With DFT (PBE), we obtain for rhombohedral perovskite lanthanum cobaltite a cell parameter a of 5.489 angstrom, a lattice parameter c of 13.12 angstrom, a ρ of 7.153 g/cm3 and an average distance from each atom to its closest neighbor of 2.046 angstrom. Experiment gives it a = 5.439, c = 13.162 Å (rhombohedral perovskite, powder, from nitrate gel, fired at 600 C, XRD) and a density of 7280 kg/m³ (298 K, theoretical density from lattice constants).
Calculations on trigonal CsLiSO (No. 156) (constrained to the RbLiSO lattice) with DFT (PBE) yield an average electron effective mass of 0.71 m_e.
Calculations on AuSb2 (Fm-3m) with DFT (PBEsol) (remark: doubtful) yield a D(E) averaged from about 0.2 eV below to about 0.2 eV above EF of 0.319 states/eV per atom and an average vF of 11.26 10⁵ m/s.
With HSE06+SOC, we obtain for trigonal ZrSe2 (zirconium diselenide) (No. 164) a theoretical VBM–CBM gap of 0.48 eV. Experimentally, ZrSe2 (P-3m1) has an optical gap of 1.2 eV (C6 (CdI2 type), 298 K).
Calculations on monoclinic Au2CuSn3 (No. 8) (-3% isotropic strain within the (010) plane) with r2SCAN meta-GGA yield a D(E) averaged from about 0.4 eV below to about 0.4 eV above EF of 0.342 states/eV per atom and a half-trace of the in-plane stress tensor (compression negative) of -4.092 GPa.
Calculations on orthorhombic ordered Hf0.25Zr0.5Ti0.25Se2 (No. 25) with MACE-MPA-0 (machine-learned potential) (remark: without LO-TO splitting) yield a highest-frequency Γ mode without LO–TO splitting of 197 cm-1.
Calculations on tetragonal Sr2Fe2OS2F2 (No. 139) (↑↓↑↓ spin stacking of (101) planes) with LAK (remark: doubtful: it includes the strain energy of another functional's geometry) yield an E − EFM (reference started ferromagnetic) of 34.22 meV per Fe atom.
With MACE-MPA-0 (machine-learned potential), we obtain for orthorhombic ordered Sn0.5Si0.5O2 (No. 18) a cell volume per atom of 10.0 Å^3/atom.
With DFT (PBEsol), we obtain for orthorhombic MnFe2 (No. 69) (-3% isotropic strain within the (001) plane) a total magnetic moment per atom of 1.56 Bohr magnetons per atom.
Calculations on MnP-type nickel germanide ([100] axis strained uniaxially by -0.8%) with DFT (PBEsol) yield a D(E) averaged from about 0.2 eV below to about 0.2 eV above EF of 0.299 states/eV per atom, a strain energy of 0.572 meV atom⁻¹ and an applied uniaxial stress (σ > 0 for tension) of -1.255 GPa.
With r²SCAN+D4, we obtain for orthorhombic BiSeCl (bismuth selenochloride) (No. 62) a theoretical VBM–CBM gap of 1.98 eV.
Calculations on trigonal In2SbAlAs4 (No. 156) (constrained to the In2GaAlAs4 lattice) with DFT (PBEsol) yield a D(E) averaged from about 0.2 eV below to about 0.2 eV above EF of 0.245 states/eV per atom.
With DFT (PBE), we obtain for ceria (CeO2) (Fm-3m) a theoretical smallest direct gap of 2.113 eV. Experimentally, it has a smallest direct gap of 3.37 eV (fluorite, powder, diffuse reflectance).
Calculations on tetragonal ordered PbZr0.5Ti0.5O3 (No. 107) (-2.4% isotropic strain within the (001) plane) with DFT (PBEsol) (remark: doubtful) yield an average electron effective mass of 0.86 m_e.
Calculations on cubic AgCu2Bi (No. 216) with PET-OMat-S (machine-learned potential) (remark: doubtful: the cell is unstable against strain in DFT) yield an elastic constant C11 of 60.40 GPa, an elastic constant C12 of 89.07 GPa and an elastic constant C44 of -55.16 GPa.
With PBE+D3(BJ), we obtain for trigonal ordered GaTe0.25Se0.5S0.25 (No. 156) an average distance from each atom to its closest neighbor of 2.466 angstrom, a cell parameter a of 3.813 angstrom, a lattice parameter c of 15.83 angstrom and a ⟨d⟩ from the Ga site to its 4 NNs of 2.485 angstrom.
Calculations on PbCaHf2O6 (P4/mmm) with MACE-MPA-0 (machine-learned potential) yield a heat of formation of -3.05 eV atom⁻¹.
Calculations on rhombohedral ordered Na0.5Li0.5Ta0.5Nb0.5O3 (No. 146) ([0001] axis strained uniaxially by +3.6%) with MACE-MPA-0+D3(BJ) (machine-learned potential) yield a strain energy of 4.550 meV atom⁻¹ and an applied uniaxial stress (σ > 0 for tension) of 3.026 GPa.
With HSE06@PBE, we obtain for orthorhombic MgGeN2 (Pna21) (+1% uniaxial strain along [010]) a theoretical smallest direct gap of 4.044 eV. In the lab, MgGeN2 (Pna21) shows a band gap of 4.28 eV (film, optical transmittance).
With DFT (PBE), we obtain for 2H delafossite copper indium oxide a cell volume per atom of 14.2 Å^3/atom. In experiments on CuInO2 (R-3m), the volume is 13.60 Å³/atom (diffraction).
Calculations on YTaO4 (P-4m2) with DFT (PBE) yield a theoretical VBM–CBM gap of 2.41 eV. As measured, YTaO4 (phase not stated) has an optical gap of 5.1 eV (absorbance spectrum).
Calculations on β1-trinickel silicide with DFT-LDA yield a theoretical VBM–CBM gap of 0.00 eV. Experimentally, Ni3Si (Pm-3m) has a band gap of 0 eV (metallic, no gap).
Calculations on cubic NbZn2 (No. 227) with DFT (PBE) (remark: without LO-TO splitting) yield a highest-frequency Γ mode without LO–TO splitting of 322 cm-1.
With r2SCAN meta-GGA, we obtain for tetragonal RhNiAl2 (No. 123) (remark: without LO-TO splitting) a highest-frequency Γ mode without LO–TO splitting of 408 cm-1.